Formula & Symmetry & Case & Method & Remark & Result & measured \\
\hline
La$_{4}$Pt$_{3}$Pb & Pmm2 & - & DFT (r2SCAN) & - & lattice constant a 4.173 Å; unit-cell parameter b 4.607 Å; lattice constant c 11.39 Å; density ρ 10.22 g/cm3; mean nearest-neighbour distance 3.013 Å; mean bond length at the Pt site for 9-fold coordination 3.149 Å & - \\
PtNi$_{5}$ & P4/mmm & - & r2SCAN+rVV10 & - & calculated energy gap 0.00 eV & - \\
SnO & P2$_{1}$2$_{1}$2$_{1}$ & (010) surface plane, film thickness 8.2 Å & DFT-PBEsol & - & CBM depth below vacuum 3.68 eV & SnO (P4/nmm): electron affinity = 3.8 eV (printed film about 4 nm thick, UPS) \\
Ba2TlNbO6 & R-3 & neutral Ba vacancy, 40-atom cell, from the pure elements & DFT (r2SCAN) & - & formation energy 9.80 eV & - \\
Ba$_{2}$VO$_{4}$ & P2$_{1}$/c & $\mathrm{Cl_{O}}$ (site 3 of 4), sublattice concentration 1/16 & hybrid DFT (HSE06) & - & calculated energy of the lowest unoccupied state relative to the highest occupied state 2.521 eV; net spin magnetic moment per cell 5 μ_B; maximum local spin moment 1.381 μ_B & - \\
Ag$_{5}$Al$_{3}$ & P$\bar{4}$m2 & neutral $\mathrm{v_{Ag}}$ (site 3 of 4), silver-rich, 32 atoms/cell & DFT (r2SCAN) & - & formation energy 0.68 eV & - \\
HgInPSe & R3m & (11$\bar{2}$0) surface plane, film thickness 12.6 Å & DFT (r2SCAN) & - & γ$_{surf}$ 0.42 J/m2 & - \\
ordered Hf$_{0.5}$Zr$_{0.5}$As$_{0.5}$P$_{0.5}$ & P$\bar{3}$m1 & $\mathrm{Ti_{Hf}}$, sublattice concentration 1/8 & hybrid DFT (HSE06) & - & substitution energy E$_{sub}$ 0.43 eV & - \\
LaRhIn$_{2}$ & Cmcm & (001) surface plane, film thickness 7.9 Å & DFT (r2SCAN) & - & vacuum work function 3.88 eV & - \\
MnCoZn$_{2}$ & P4mm & $\mathrm{Li_{Zn}}$ (next to 4 Co and 8 Zn), sublattice concentration 1/16 & DFT (r2SCAN) & - & lattice constant a 3.703 Å; lattice constant c 7.542 Å; average bond length at the dopant site (12 nearest neighbors) 2.639 Å; ΔV$_{atom}$/V$_{atom}$ -0.098 % & - \\
Sr2SnO4 & P42/ncm & Ge substituting for Sn, 1 in 4 & DFT-PBEsol & - & calculated widest DOS gap near the Fermi level E$_{F}$ 2.837 eV; calculated energy of the lowest unoccupied state relative to the highest occupied state 2.837 eV & undoped Sr2SnO4 (Cmce): optical gap = 4.6 eV (roughly, at an unstated temperature, by optical absorption) \\
Cs$_{2}$InCl$_{5}$ & I4mm & $\mathrm{Tl_{In}}$, sublattice concentration 1/4 & hybrid DFT (HSE06) & - & calculated widest DOS gap near the Fermi level E$_{F}$ 3.948 eV; calculated energy of the lowest unoccupied state relative to the highest occupied state 3.948 eV & - \\
Ti4Cu3PtAl8 & I4/mmm & - & MACE-MPA-0 (machine-learned potential) & doubtful: it relaxed to a cell whose proportions differ from the given one's by over 8% & incompressibility 134 GPa & - \\
ScAs$_{3}$S$_{6}$ & P2$_{1}$/m & $\mathrm{P_{S}}$ (site 2 of 6), sublattice concentration 1/24 & r2SCAN+D3(BJ) & - & lattice constant a 10.86 Å; unit-cell parameter b 3.520 Å; lattice constant c 11.49 Å; average bond length at the dopant site (2 nearest neighbors) 2.367 Å; ΔV$_{atom}$/V$_{atom}$ 1.285 % & - \\
MgNiAu$_{6}$ & P4/mmm & $\mathrm{Ag_{Ni}}$, sublattice concentration 1/4 & HISS & - & electronic density of states near the Fermi level (within about 0.4 eV) 0.260 states/eV per atom & - \\
K$_{2}$CuBr$_{3}$ & Pnma & $\mathrm{I_{Br}}$ (site 1 of 3), sublattice concentration 1/24 & SevenNet-0 (machine-learned potential) & - & substitution energy E$_{sub}$ 0.50 eV & - \\
TiNb$_{2}$Ga$_{2}$ & - & (100) thin film, ~14 Å thick, indexed on the ordered crystal's axes & DFT-PBEsol & doubtful: the cells may be in different spin or electronic states, so their differences needn't come from the stated change & electronic density of states near the Fermi level (within about 0.2 eV) 1.013 states/eV per atom & - \\
RhNiCu$_{6}$ & P4/mmm & - & hybrid DFT (HSE06) & - & electronic density of states near the Fermi level (within about 0.4 eV) 0.392 states/eV per atom & - \\
Zr$_{3}$Pd$_{2}$Pt$_{2}$As$_{4}$ & Fmm2 & - & PET-MAD-S 1.6 (machine-learned potential) & - & average volume per atom 20.1 Å^3/atom & - \\
In$_{2}$AlAsSb$_{2}$ & F222 & - & hybrid DFT (HSE06) & - & calculated energy gap 0.00 eV & - \\
RuRh$_{2}$Co$_{2}$Al$_{5}$ & Cm & - & DFT-PBEsol & - & incompressibility 207 GPa & - \\
TiClI$_{2}$ & Cmcm & - & vdW-DF2 & doubtful: the moment doesn't fit the electron count, so bands are partly filled on this k-mesh & maximum local spin moment 0.547 μ_B & - \\
ZrIrSi & Pnma & (100) surface plane, film thickness 13.0 Å & HISS+SOC & - & vacuum work function 4.96 eV & - \\
TiSn$_{3}$S$_{8}$ & P$\bar{3}$m1 & $\mathrm{Se_{S}}$ (site 3 of 4), sublattice concentration 1/24 & PET-OMat-S (machine-learned potential) & doubtful: it includes the strain energy of another functional's geometry & substitution energy E$_{sub}$ 0.14 eV & - \\